Computed values

Gd3Mg2Sb3O14 (space group R-3m); r²SCAN; mean atomic volume: 12.3 Å³/atom
Ba$_4$MnPu$_3$O$_{12}$ (space group Fmm2, No. 42); r²SCAN; mean atomic volume: 15.9 Å³/atom
CsCaDyCl$_6$ (space group P312, No. 149); r2SCAN+rVV10; mean atomic volume: 35.1 Å³/atom
Li$_2$PbMgO$_4$ (space group I-4m2, No. 119); r²SCAN; mean atomic volume: 10.4 Å³/atom
Li$_3$CaCoN$_3$ (space group R-3, No. 148); r²SCAN; mean atomic volume: 10.9 Å³/atom
Li$_3$AgCl$_4$ (space group Pmn2$_1$, No. 31); r²SCAN; mean atomic volume: 21.8 Å³/atom
Te$_2$S$_3$Cl (space group P-1, No. 2); r2SCAN+rVV10; mean atomic volume: 27.2 Å³/atom
bcc K; r²SCAN; mean atomic volume: 76.4 Å³/atom; vs measured: volume = 75.62 Å³/atom (diffraction)
CsLiGa$_2$I$_8$ (space group R-3, No. 148); r2SCAN+rVV10; mean atomic volume: 38.8 Å³/atom
Sr$_2$RhZrO$_6$ (space group Fm-3m, No. 225); r²SCAN; mean atomic volume: 13.0 Å³/atom
Mg$_7$Pd$_2$Zn (space group P3m1, No. 156); r²SCAN; mean atomic volume: 20.0 Å³/atom
LaPdIrO6 (space group P-31c); r²SCAN; mean atomic volume: 13.5 Å³/atom
La$_2$HfPt$_3$Ge$_4$ (space group P-4m2, No. 115); r²SCAN; mean atomic volume: 20.2 Å³/atom
Au$_2$F (space group P4/nmm, No. 129); r²SCAN; mean atomic volume: 15.8 Å³/atom
AgPSe$_3$ (space group C2/m, No. 12); r2SCAN+rVV10; mean atomic volume: 23.5 Å³/atom
Sr4Se3S (space group P4/mmm); r2SCAN+rVV10; mean atomic volume: 29.6 Å³/atom
CdZnO$_2$ (space group Pc, No. 7); r²SCAN; mean atomic volume: 12.6 Å³/atom
ZnNiP$_2$O$_7$ (space group P2$_1$/c, No. 14); r2SCAN+U; mean atomic volume: 10.8 Å³/atom
YZrB4 (space group P6/mmm); r²SCAN; mean atomic volume: 11.1 Å³/atom
AgAu2 (space group P-3m1); r²SCAN; mean atomic volume: 17.6 Å³/atom
CaY2F8 (space group Cm); r²SCAN; mean atomic volume: 12.8 Å³/atom
MnRh$_5$Pd$_2$ (space group I4/mmm, No. 139); r²SCAN; mean atomic volume: 14.0 Å³/atom
Sr$_4$AgGa$_3$ (space group Pmm2, No. 25); r²SCAN; mean atomic volume: 31.4 Å³/atom
Sc2Ti4Sn3C3 (space group C2/c); r²SCAN; mean atomic volume: 15.9 Å³/atom
Mg$_3$CuAu$_2$ (space group Cmmm, No. 65); r²SCAN; mean atomic volume: 16.8 Å³/atom
NdZn$_{11}$ (space group I4$_1$/amd, No. 141); r²SCAN; mean atomic volume: 15.5 Å³/atom; vs measured: volume = 16.07 Å³/atom (diffraction)
C8H12ClNO6 (space group P-1); r2SCAN+rVV10; mean atomic volume: 8.7 Å³/atom
La$_6$CoAu$_2$ (space group P2$_1$/c, No. 14); r²SCAN; mean atomic volume: 31.3 Å³/atom
Na$_4$Ce$_3$SnS$_8$ (space group R-3m, No. 166); r²SCAN; mean atomic volume: 24.3 Å³/atom
MnZnGe (space group I4/mmm, No. 139); r²SCAN; mean atomic volume: 15.4 Å³/atom
Ti$_3$MnRh$_2$Ga$_3$ (space group P-62m, No. 189); r²SCAN; mean atomic volume: 14.4 Å³/atom
RbGeCl$_3$ (space group P2$_1$/m, No. 11); r2SCAN+rVV10; mean atomic volume: 29.6 Å³/atom; vs measured: volume = 30.86 Å³/atom (diffraction)